AlN in Fm3̄m, no. 225 | r²SCAN+rVV10 | BTE-calculated LTC along the a axis at 300 K using r2SCAN: 79.38 W m⁻¹ K⁻¹ | b-axis lattice thermal conductivity at 300 K from the Boltzmann transport equation with r2SCAN: 79.38 W m⁻¹ K⁻¹ | lattice thermal conductivity along [001] at 300 K obtained by solving the BTE with r2SCAN force constants: 79.38 W m⁻¹ K⁻¹ | phonon MFP at 50% of cumulative κL at 300 K from the Boltzmann transport equation with r2SCAN: 67.9 nm | direction-averaged phonon thermal conductivity of the isotopically pure crystal at 300 K from the Boltzmann transport equation with r2SCAN: 79.43 W m⁻¹ K⁻¹ | relative weight of four-phonon processes in the scattering of heat-conducting phonons at 300 K (r2SCAN Boltzmann transport): 5.5 %; vs measured: AlN (hexagonal, P63mc): thermal conductivity = 285 W/(m K)
PaTa₂B₃O₁₂ in P1̄, no. 2 | r²SCAN | BTE-calculated LTC along the a axis at 300 K using r2SCAN: 13.98 W m⁻¹ K⁻¹ | b-axis lattice thermal conductivity at 300 K from the Boltzmann transport equation with r2SCAN: 12.83 W m⁻¹ K⁻¹ | lattice thermal conductivity along [001] at 300 K obtained by solving the BTE with r2SCAN force constants: 14.48 W m⁻¹ K⁻¹ | phonon MFP at 50% of cumulative κL at 300 K from the Boltzmann transport equation with r2SCAN: 108.9 nm | direction-averaged phonon thermal conductivity of the isotopically pure crystal at 300 K from the Boltzmann transport equation with r2SCAN: 13.67 W m⁻¹ K⁻¹ | relative weight of four-phonon processes in the scattering of heat-conducting phonons at 300 K (r2SCAN Boltzmann transport): 2.6 %
In₂GeS in I4̄2d, no. 122 | r²SCAN+rVV10 | BTE-calculated LTC along the a axis at 300 K using r2SCAN: 8.55 W m⁻¹ K⁻¹ | b-axis lattice thermal conductivity at 300 K from the Boltzmann transport equation with r2SCAN: 8.55 W m⁻¹ K⁻¹ | lattice thermal conductivity along [001] at 300 K obtained by solving the BTE with r2SCAN force constants: 7.91 W m⁻¹ K⁻¹ | phonon MFP at 50% of cumulative κL at 300 K from the Boltzmann transport equation with r2SCAN: 115.8 nm | direction-averaged phonon thermal conductivity of the isotopically pure crystal at 300 K from the Boltzmann transport equation with r2SCAN: 8.44 W m⁻¹ K⁻¹ | relative weight of four-phonon processes in the scattering of heat-conducting phonons at 300 K (r2SCAN Boltzmann transport): 23.6 %
FePS3 in C2/m | r²SCAN+rVV10 (remark: without scattering by spins) | BTE-calculated LTC along the a axis at 300 K using r2SCAN: 2.95 W m⁻¹ K⁻¹ | b-axis lattice thermal conductivity at 300 K from the Boltzmann transport equation with r2SCAN: 2.93 W m⁻¹ K⁻¹ | lattice thermal conductivity along [001] at 300 K obtained by solving the BTE with r2SCAN force constants: 1.52 W m⁻¹ K⁻¹ | direction-averaged phonon thermal conductivity of the isotopically pure crystal at 300 K from the Boltzmann transport equation with r2SCAN: 2.41 W m⁻¹ K⁻¹ | largest principal value of the r2SCAN BTE lattice thermal conductivity tensor at 300 K: 2.95 W m⁻¹ K⁻¹; vs measured: thermal conductivity = 2.7 W/(m K) (single crystal, in the basal plane, 300 K, time-resolved magneto-optical Kerr effect), thermal conductivity = 0.85 W/(m K) (single crystal, along c, 300 K, time-resolved magneto-optical Kerr effect)
ordered MgTe₀.₅S₀.₅ in I4̄2d, no. 122 | r²SCAN+rVV10 | BTE-calculated LTC along the a axis at 300 K using r2SCAN: 8.57 W m⁻¹ K⁻¹ | b-axis lattice thermal conductivity at 300 K from the Boltzmann transport equation with r2SCAN: 8.57 W m⁻¹ K⁻¹ | lattice thermal conductivity along [001] at 300 K obtained by solving the BTE with r2SCAN force constants: 8.22 W m⁻¹ K⁻¹ | phonon MFP at 50% of cumulative κL at 300 K from the Boltzmann transport equation with r2SCAN: 139.7 nm | direction-averaged phonon thermal conductivity of the isotopically pure crystal at 300 K from the Boltzmann transport equation with r2SCAN: 8.78 W m⁻¹ K⁻¹ | relative weight of four-phonon processes in the scattering of heat-conducting phonons at 300 K (r2SCAN Boltzmann transport): 10.1 %
ZnSb2 in Pbca | r²SCAN | BTE-calculated LTC along the a axis at 300 K using r2SCAN: 5.03 W m⁻¹ K⁻¹ | b-axis lattice thermal conductivity at 300 K from the Boltzmann transport equation with r2SCAN: 5.95 W m⁻¹ K⁻¹ | lattice thermal conductivity along [001] at 300 K obtained by solving the BTE with r2SCAN force constants: 8.37 W m⁻¹ K⁻¹ | phonon MFP at 50% of cumulative κL at 300 K from the Boltzmann transport equation with r2SCAN: 152.3 nm | direction-averaged phonon thermal conductivity of the isotopically pure crystal at 300 K from the Boltzmann transport equation with r2SCAN: 6.58 W m⁻¹ K⁻¹ | relative weight of four-phonon processes in the scattering of heat-conducting phonons at 300 K (r2SCAN Boltzmann transport): 10.4 %
Cs2CdGeSe4 in I-42m | r²SCAN+rVV10 | BTE-calculated LTC along the a axis at 300 K using r2SCAN: 0.76 W m⁻¹ K⁻¹ | b-axis lattice thermal conductivity at 300 K from the Boltzmann transport equation with r2SCAN: 0.76 W m⁻¹ K⁻¹ | lattice thermal conductivity along [001] at 300 K obtained by solving the BTE with r2SCAN force constants: 2.13 W m⁻¹ K⁻¹ | phonon MFP at 50% of cumulative κL at 300 K from the Boltzmann transport equation with r2SCAN: 9.3 nm | direction-averaged phonon thermal conductivity of the isotopically pure crystal at 300 K from the Boltzmann transport equation with r2SCAN: 1.23 W m⁻¹ K⁻¹ | relative weight of four-phonon processes in the scattering of heat-conducting phonons at 300 K (r2SCAN Boltzmann transport): 12.2 %
MgGa₂SnAs₄ in I4̄2m, no. 121 | r²SCAN+rVV10 | BTE-calculated LTC along the a axis at 300 K using r2SCAN: 16.33 W m⁻¹ K⁻¹ | b-axis lattice thermal conductivity at 300 K from the Boltzmann transport equation with r2SCAN: 16.33 W m⁻¹ K⁻¹ | lattice thermal conductivity along [001] at 300 K obtained by solving the BTE with r2SCAN force constants: 15.33 W m⁻¹ K⁻¹ | phonon MFP at 50% of cumulative κL at 300 K from the Boltzmann transport equation with r2SCAN: 236.2 nm | direction-averaged phonon thermal conductivity of the isotopically pure crystal at 300 K from the Boltzmann transport equation with r2SCAN: 16.32 W m⁻¹ K⁻¹ | relative weight of four-phonon processes in the scattering of heat-conducting phonons at 300 K (r2SCAN Boltzmann transport): 10.3 %
AgAs₂ in Pca2₁, no. 29 | r²SCAN | BTE-calculated LTC along the a axis at 300 K using r2SCAN: 0.83 W m⁻¹ K⁻¹ | b-axis lattice thermal conductivity at 300 K from the Boltzmann transport equation with r2SCAN: 0.83 W m⁻¹ K⁻¹ | lattice thermal conductivity along [001] at 300 K obtained by solving the BTE with r2SCAN force constants: 0.47 W m⁻¹ K⁻¹ | phonon MFP at 50% of cumulative κL at 300 K from the Boltzmann transport equation with r2SCAN: 24.2 nm | direction-averaged phonon thermal conductivity of the isotopically pure crystal at 300 K from the Boltzmann transport equation with r2SCAN: 0.71 W m⁻¹ K⁻¹ | relative weight of four-phonon processes in the scattering of heat-conducting phonons at 300 K (r2SCAN Boltzmann transport): 18.0 %
La3Ga3Al2SnO14 in P321 | r²SCAN | BTE-calculated LTC along the a axis at 300 K using r2SCAN: 1.10 W m⁻¹ K⁻¹ | b-axis lattice thermal conductivity at 300 K from the Boltzmann transport equation with r2SCAN: 1.10 W m⁻¹ K⁻¹ | lattice thermal conductivity along [001] at 300 K obtained by solving the BTE with r2SCAN force constants: 1.79 W m⁻¹ K⁻¹ | phonon MFP at 50% of cumulative κL at 300 K from the Boltzmann transport equation with r2SCAN: 1.5 nm | direction-averaged phonon thermal conductivity of the isotopically pure crystal at 300 K from the Boltzmann transport equation with r2SCAN: 1.34 W m⁻¹ K⁻¹ | relative weight of four-phonon processes in the scattering of heat-conducting phonons at 300 K (r2SCAN Boltzmann transport): 21.0 %
La₂CdPdO₆ in P2₁/c, no. 14 | r²SCAN | BTE-calculated LTC along the a axis at 300 K using r2SCAN: 2.94 W m⁻¹ K⁻¹ | b-axis lattice thermal conductivity at 300 K from the Boltzmann transport equation with r2SCAN: 3.01 W m⁻¹ K⁻¹ | lattice thermal conductivity along [001] at 300 K obtained by solving the BTE with r2SCAN force constants: 3.14 W m⁻¹ K⁻¹ | phonon MFP at 50% of cumulative κL at 300 K from the Boltzmann transport equation with r2SCAN: 24.6 nm | direction-averaged phonon thermal conductivity of the isotopically pure crystal at 300 K from the Boltzmann transport equation with r2SCAN: 3.03 W m⁻¹ K⁻¹ | relative weight of four-phonon processes in the scattering of heat-conducting phonons at 300 K (r2SCAN Boltzmann transport): 10.4 %
Al₂SiSe in I4̄2d, no. 122 | r²SCAN | BTE-calculated LTC along the a axis at 300 K using r2SCAN: 18.44 W m⁻¹ K⁻¹ | b-axis lattice thermal conductivity at 300 K from the Boltzmann transport equation with r2SCAN: 18.44 W m⁻¹ K⁻¹ | lattice thermal conductivity along [001] at 300 K obtained by solving the BTE with r2SCAN force constants: 17.42 W m⁻¹ K⁻¹ | phonon MFP at 50% of cumulative κL at 300 K from the Boltzmann transport equation with r2SCAN: 118.7 nm | direction-averaged phonon thermal conductivity of the isotopically pure crystal at 300 K from the Boltzmann transport equation with r2SCAN: 18.95 W m⁻¹ K⁻¹ | relative weight of four-phonon processes in the scattering of heat-conducting phonons at 300 K (r2SCAN Boltzmann transport): 8.0 %
BiMgO₃ in R3, no. 146 | r²SCAN | BTE-calculated LTC along the a axis at 300 K using r2SCAN: 3.50 W m⁻¹ K⁻¹ | b-axis lattice thermal conductivity at 300 K from the Boltzmann transport equation with r2SCAN: 3.50 W m⁻¹ K⁻¹ | lattice thermal conductivity along [001] at 300 K obtained by solving the BTE with r2SCAN force constants: 3.61 W m⁻¹ K⁻¹ | phonon MFP at 50% of cumulative κL at 300 K from the Boltzmann transport equation with r2SCAN: 55.5 nm | direction-averaged phonon thermal conductivity of the isotopically pure crystal at 300 K from the Boltzmann transport equation with r2SCAN: 3.54 W m⁻¹ K⁻¹ | relative weight of four-phonon processes in the scattering of heat-conducting phonons at 300 K (r2SCAN Boltzmann transport): 5.6 %
Zr4O5N2 in I4cm | r²SCAN | BTE-calculated LTC along the a axis at 300 K using r2SCAN: 6.56 W m⁻¹ K⁻¹ | b-axis lattice thermal conductivity at 300 K from the Boltzmann transport equation with r2SCAN: 6.56 W m⁻¹ K⁻¹ | lattice thermal conductivity along [001] at 300 K obtained by solving the BTE with r2SCAN force constants: 7.06 W m⁻¹ K⁻¹ | phonon MFP at 50% of cumulative κL at 300 K from the Boltzmann transport equation with r2SCAN: 87.6 nm | direction-averaged phonon thermal conductivity of the isotopically pure crystal at 300 K from the Boltzmann transport equation with r2SCAN: 6.76 W m⁻¹ K⁻¹ | relative weight of four-phonon processes in the scattering of heat-conducting phonons at 300 K (r2SCAN Boltzmann transport): 4.4 %
Ge₂Te₃ in P1, no. 1 | r²SCAN+rVV10 | BTE-calculated LTC along the a axis at 300 K using r2SCAN: 0.47 W m⁻¹ K⁻¹ | b-axis lattice thermal conductivity at 300 K from the Boltzmann transport equation with r2SCAN: 0.56 W m⁻¹ K⁻¹ | lattice thermal conductivity along [001] at 300 K obtained by solving the BTE with r2SCAN force constants: 0.28 W m⁻¹ K⁻¹ | phonon MFP at 50% of cumulative κL at 300 K from the Boltzmann transport equation with r2SCAN: 14.8 nm | direction-averaged phonon thermal conductivity of the isotopically pure crystal at 300 K from the Boltzmann transport equation with r2SCAN: 0.43 W m⁻¹ K⁻¹ | relative weight of four-phonon processes in the scattering of heat-conducting phonons at 300 K (r2SCAN Boltzmann transport): 21.0 %
Zn2Sn2Sb3P in C2 | r²SCAN+rVV10 | BTE-calculated LTC along the a axis at 300 K using r2SCAN: 10.18 W m⁻¹ K⁻¹ | b-axis lattice thermal conductivity at 300 K from the Boltzmann transport equation with r2SCAN: 10.95 W m⁻¹ K⁻¹ | lattice thermal conductivity along [001] at 300 K obtained by solving the BTE with r2SCAN force constants: 10.40 W m⁻¹ K⁻¹ | phonon MFP at 50% of cumulative κL at 300 K from the Boltzmann transport equation with r2SCAN: 183.9 nm | direction-averaged phonon thermal conductivity of the isotopically pure crystal at 300 K from the Boltzmann transport equation with r2SCAN: 10.83 W m⁻¹ K⁻¹ | relative weight of four-phonon processes in the scattering of heat-conducting phonons at 300 K (r2SCAN Boltzmann transport): 12.5 %
wurtz-stannite Cu₂CdSiS₄ | r²SCAN | BTE-calculated LTC along the a axis at 300 K using r2SCAN: 4.25 W m⁻¹ K⁻¹ | b-axis lattice thermal conductivity at 300 K from the Boltzmann transport equation with r2SCAN: 3.22 W m⁻¹ K⁻¹ | lattice thermal conductivity along [001] at 300 K obtained by solving the BTE with r2SCAN force constants: 4.25 W m⁻¹ K⁻¹ | phonon MFP at 50% of cumulative κL at 300 K from the Boltzmann transport equation with r2SCAN: 150.7 nm | direction-averaged phonon thermal conductivity of the isotopically pure crystal at 300 K from the Boltzmann transport equation with r2SCAN: 3.94 W m⁻¹ K⁻¹ | relative weight of four-phonon processes in the scattering of heat-conducting phonons at 300 K (r2SCAN Boltzmann transport): 13.3 %
KInSb3P in P21/m | r²SCAN | BTE-calculated LTC along the a axis at 300 K using r2SCAN: 1.81 W m⁻¹ K⁻¹ | b-axis lattice thermal conductivity at 300 K from the Boltzmann transport equation with r2SCAN: 4.30 W m⁻¹ K⁻¹ | lattice thermal conductivity along [001] at 300 K obtained by solving the BTE with r2SCAN force constants: 0.97 W m⁻¹ K⁻¹ | phonon MFP at 50% of cumulative κL at 300 K from the Boltzmann transport equation with r2SCAN: 25.4 nm | direction-averaged phonon thermal conductivity of the isotopically pure crystal at 300 K from the Boltzmann transport equation with r2SCAN: 2.37 W m⁻¹ K⁻¹ | relative weight of four-phonon processes in the scattering of heat-conducting phonons at 300 K (r2SCAN Boltzmann transport): 11.3 %
MgHgSn2As4 in I-4 | r²SCAN+rVV10 | BTE-calculated LTC along the a axis at 300 K using r2SCAN: 2.57 W m⁻¹ K⁻¹ | b-axis lattice thermal conductivity at 300 K from the Boltzmann transport equation with r2SCAN: 2.57 W m⁻¹ K⁻¹ | lattice thermal conductivity along [001] at 300 K obtained by solving the BTE with r2SCAN force constants: 2.09 W m⁻¹ K⁻¹ | phonon MFP at 50% of cumulative κL at 300 K from the Boltzmann transport equation with r2SCAN: 73.2 nm | direction-averaged phonon thermal conductivity of the isotopically pure crystal at 300 K from the Boltzmann transport equation with r2SCAN: 2.43 W m⁻¹ K⁻¹ | relative weight of four-phonon processes in the scattering of heat-conducting phonons at 300 K (r2SCAN Boltzmann transport): 25.1 %
K₅InSe₄ in P2₁/c, no. 14 | r²SCAN+rVV10 | BTE-calculated LTC along the a axis at 300 K using r2SCAN: 0.44 W m⁻¹ K⁻¹ | b-axis lattice thermal conductivity at 300 K from the Boltzmann transport equation with r2SCAN: 0.43 W m⁻¹ K⁻¹ | lattice thermal conductivity along [001] at 300 K obtained by solving the BTE with r2SCAN force constants: 0.44 W m⁻¹ K⁻¹ | phonon MFP at 50% of cumulative κL at 300 K from the Boltzmann transport equation with r2SCAN: 5.9 nm | direction-averaged phonon thermal conductivity of the isotopically pure crystal at 300 K from the Boltzmann transport equation with r2SCAN: 0.43 W m⁻¹ K⁻¹ | relative weight of four-phonon processes in the scattering of heat-conducting phonons at 300 K (r2SCAN Boltzmann transport): 21.6 %
HfZr7O12S4 in P21 | r²SCAN | BTE-calculated LTC along the a axis at 300 K using r2SCAN: 4.17 W m⁻¹ K⁻¹ | b-axis lattice thermal conductivity at 300 K from the Boltzmann transport equation with r2SCAN: 7.95 W m⁻¹ K⁻¹ | lattice thermal conductivity along [001] at 300 K obtained by solving the BTE with r2SCAN force constants: 7.13 W m⁻¹ K⁻¹ | phonon MFP at 50% of cumulative κL at 300 K from the Boltzmann transport equation with r2SCAN: 32.6 nm | direction-averaged phonon thermal conductivity of the isotopically pure crystal at 300 K from the Boltzmann transport equation with r2SCAN: 6.48 W m⁻¹ K⁻¹ | relative weight of four-phonon processes in the scattering of heat-conducting phonons at 300 K (r2SCAN Boltzmann transport): 2.7 %
monoclinic Ga₂S₃ | r²SCAN | BTE-calculated LTC along the a axis at 300 K using r2SCAN: 7.93 W m⁻¹ K⁻¹ | b-axis lattice thermal conductivity at 300 K from the Boltzmann transport equation with r2SCAN: 6.29 W m⁻¹ K⁻¹ | lattice thermal conductivity along [001] at 300 K obtained by solving the BTE with r2SCAN force constants: 10.66 W m⁻¹ K⁻¹ | phonon MFP at 50% of cumulative κL at 300 K from the Boltzmann transport equation with r2SCAN: 100.2 nm | direction-averaged phonon thermal conductivity of the isotopically pure crystal at 300 K from the Boltzmann transport equation with r2SCAN: 7.99 W m⁻¹ K⁻¹ | relative weight of four-phonon processes in the scattering of heat-conducting phonons at 300 K (r2SCAN Boltzmann transport): 11.3 %
chalcopyrite-ordered GaSb₀.₅As₀.₅ | r²SCAN+rVV10 | BTE-calculated LTC along the a axis at 300 K using r2SCAN: 22.67 W m⁻¹ K⁻¹ | b-axis lattice thermal conductivity at 300 K from the Boltzmann transport equation with r2SCAN: 22.67 W m⁻¹ K⁻¹ | lattice thermal conductivity along [001] at 300 K obtained by solving the BTE with r2SCAN force constants: 19.90 W m⁻¹ K⁻¹ | phonon MFP at 50% of cumulative κL at 300 K from the Boltzmann transport equation with r2SCAN: 184.2 nm | direction-averaged phonon thermal conductivity of the isotopically pure crystal at 300 K from the Boltzmann transport equation with r2SCAN: 22.12 W m⁻¹ K⁻¹ | relative weight of four-phonon processes in the scattering of heat-conducting phonons at 300 K (r2SCAN Boltzmann transport): 10.0 %
Cu₂CdGeTeSe₃ in Cm, no. 8 | r²SCAN+rVV10 | BTE-calculated LTC along the a axis at 300 K using r2SCAN: 3.87 W m⁻¹ K⁻¹ | b-axis lattice thermal conductivity at 300 K from the Boltzmann transport equation with r2SCAN: 4.03 W m⁻¹ K⁻¹ | lattice thermal conductivity along [001] at 300 K obtained by solving the BTE with r2SCAN force constants: 3.55 W m⁻¹ K⁻¹ | phonon MFP at 50% of cumulative κL at 300 K from the Boltzmann transport equation with r2SCAN: 122.3 nm | direction-averaged phonon thermal conductivity of the isotopically pure crystal at 300 K from the Boltzmann transport equation with r2SCAN: 3.77 W m⁻¹ K⁻¹ | relative weight of four-phonon processes in the scattering of heat-conducting phonons at 300 K (r2SCAN Boltzmann transport): 15.2 %
α-MoO₃ in Pnma, no. 62 | r²SCAN+rVV10 | BTE-calculated LTC along the a axis at 300 K using r2SCAN: 2.29 W m⁻¹ K⁻¹ | b-axis lattice thermal conductivity at 300 K from the Boltzmann transport equation with r2SCAN: 12.27 W m⁻¹ K⁻¹ | lattice thermal conductivity along [001] at 300 K obtained by solving the BTE with r2SCAN force constants: 9.84 W m⁻¹ K⁻¹ | phonon MFP at 50% of cumulative κL at 300 K from the Boltzmann transport equation with r2SCAN: 15.2 nm | direction-averaged phonon thermal conductivity of the isotopically pure crystal at 300 K from the Boltzmann transport equation with r2SCAN: 8.23 W m⁻¹ K⁻¹ | relative weight of four-phonon processes in the scattering of heat-conducting phonons at 300 K (r2SCAN Boltzmann transport): 10.7 %
calcite LuBO₃ in R3̄c, no. 167 | r²SCAN | BTE-calculated LTC along the a axis at 300 K using r2SCAN: 8.61 W m⁻¹ K⁻¹ | b-axis lattice thermal conductivity at 300 K from the Boltzmann transport equation with r2SCAN: 8.61 W m⁻¹ K⁻¹ | lattice thermal conductivity along [001] at 300 K obtained by solving the BTE with r2SCAN force constants: 9.40 W m⁻¹ K⁻¹ | phonon MFP at 50% of cumulative κL at 300 K from the Boltzmann transport equation with r2SCAN: 51.5 nm | direction-averaged phonon thermal conductivity of the isotopically pure crystal at 300 K from the Boltzmann transport equation with r2SCAN: 9.00 W m⁻¹ K⁻¹ | relative weight of four-phonon processes in the scattering of heat-conducting phonons at 300 K (r2SCAN Boltzmann transport): 5.0 %
ordered K₀.₆₂₅Na₀.₂₅Li₀.₁₂₅Si in Pbca, no. 61 | r²SCAN | BTE-calculated LTC along the a axis at 300 K using r2SCAN: 0.43 W m⁻¹ K⁻¹ | b-axis lattice thermal conductivity at 300 K from the Boltzmann transport equation with r2SCAN: 0.39 W m⁻¹ K⁻¹ | lattice thermal conductivity along [001] at 300 K obtained by solving the BTE with r2SCAN force constants: 0.49 W m⁻¹ K⁻¹ | phonon MFP at 50% of cumulative κL at 300 K from the Boltzmann transport equation with r2SCAN: 4.7 nm | direction-averaged phonon thermal conductivity of the isotopically pure crystal at 300 K from the Boltzmann transport equation with r2SCAN: 0.44 W m⁻¹ K⁻¹ | relative weight of four-phonon processes in the scattering of heat-conducting phonons at 300 K (r2SCAN Boltzmann transport): 18.0 %
RbGaSi₇P₂ in P2₁/c, no. 14 | r²SCAN | BTE-calculated LTC along the a axis at 300 K using r2SCAN: 8.64 W m⁻¹ K⁻¹ | b-axis lattice thermal conductivity at 300 K from the Boltzmann transport equation with r2SCAN: 7.88 W m⁻¹ K⁻¹ | lattice thermal conductivity along [001] at 300 K obtained by solving the BTE with r2SCAN force constants: 2.22 W m⁻¹ K⁻¹ | phonon MFP at 50% of cumulative κL at 300 K from the Boltzmann transport equation with r2SCAN: 28.0 nm | direction-averaged phonon thermal conductivity of the isotopically pure crystal at 300 K from the Boltzmann transport equation with r2SCAN: 6.43 W m⁻¹ K⁻¹ | relative weight of four-phonon processes in the scattering of heat-conducting phonons at 300 K (r2SCAN Boltzmann transport): 8.3 %
PdBr₂ in Pnma, no. 62 | r²SCAN+rVV10 | BTE-calculated LTC along the a axis at 300 K using r2SCAN: 4.12 W m⁻¹ K⁻¹ | b-axis lattice thermal conductivity at 300 K from the Boltzmann transport equation with r2SCAN: 0.61 W m⁻¹ K⁻¹ | lattice thermal conductivity along [001] at 300 K obtained by solving the BTE with r2SCAN force constants: 0.84 W m⁻¹ K⁻¹ | phonon MFP at 50% of cumulative κL at 300 K from the Boltzmann transport equation with r2SCAN: 9.6 nm | direction-averaged phonon thermal conductivity of the isotopically pure crystal at 300 K from the Boltzmann transport equation with r2SCAN: 1.93 W m⁻¹ K⁻¹ | relative weight of four-phonon processes in the scattering of heat-conducting phonons at 300 K (r2SCAN Boltzmann transport): 19.7 %
2H-SiC | r²SCAN | BTE-calculated LTC along the a axis at 300 K using r2SCAN: 501.60 W m⁻¹ K⁻¹ | b-axis lattice thermal conductivity at 300 K from the Boltzmann transport equation with r2SCAN: 501.60 W m⁻¹ K⁻¹ | lattice thermal conductivity along [001] at 300 K obtained by solving the BTE with r2SCAN force constants: 428.99 W m⁻¹ K⁻¹ | phonon MFP at 50% of cumulative κL at 300 K from the Boltzmann transport equation with r2SCAN: 950.9 nm | direction-averaged phonon thermal conductivity of the isotopically pure crystal at 300 K from the Boltzmann transport equation with r2SCAN: 537.84 W m⁻¹ K⁻¹ | relative weight of four-phonon processes in the scattering of heat-conducting phonons at 300 K (r2SCAN Boltzmann transport): 1.2 %; vs measured: SiC (4H, P63mc): thermal conductivity = 345 W/(m K) (single crystal, along c, 300 K, semi-insulating); SiC (6H, P63mc): thermal conductivity = 4.9 W/(cm K) (in the basal plane, 298 K)
ordered Zr₀.₅Ti₀.₅S₃ in Pm, no. 6 | r²SCAN+rVV10 | BTE-calculated LTC along the a axis at 300 K using r2SCAN: 6.49 W m⁻¹ K⁻¹ | b-axis lattice thermal conductivity at 300 K from the Boltzmann transport equation with r2SCAN: 11.20 W m⁻¹ K⁻¹ | lattice thermal conductivity along [001] at 300 K obtained by solving the BTE with r2SCAN force constants: 1.49 W m⁻¹ K⁻¹ | phonon MFP at 50% of cumulative κL at 300 K from the Boltzmann transport equation with r2SCAN: 27.5 nm | direction-averaged phonon thermal conductivity of the isotopically pure crystal at 300 K from the Boltzmann transport equation with r2SCAN: 6.43 W m⁻¹ K⁻¹ | relative weight of four-phonon processes in the scattering of heat-conducting phonons at 300 K (r2SCAN Boltzmann transport): 17.2 %
ordered Hf₀.₅Zr₀.₅O₂ in P1̄, no. 2 | r²SCAN | BTE-calculated LTC along the a axis at 300 K using r2SCAN: 9.90 W m⁻¹ K⁻¹ | b-axis lattice thermal conductivity at 300 K from the Boltzmann transport equation with r2SCAN: 10.74 W m⁻¹ K⁻¹ | lattice thermal conductivity along [001] at 300 K obtained by solving the BTE with r2SCAN force constants: 8.89 W m⁻¹ K⁻¹ | phonon MFP at 50% of cumulative κL at 300 K from the Boltzmann transport equation with r2SCAN: 36.0 nm | direction-averaged phonon thermal conductivity of the isotopically pure crystal at 300 K from the Boltzmann transport equation with r2SCAN: 10.02 W m⁻¹ K⁻¹ | relative weight of four-phonon processes in the scattering of heat-conducting phonons at 300 K (r2SCAN Boltzmann transport): 3.0 %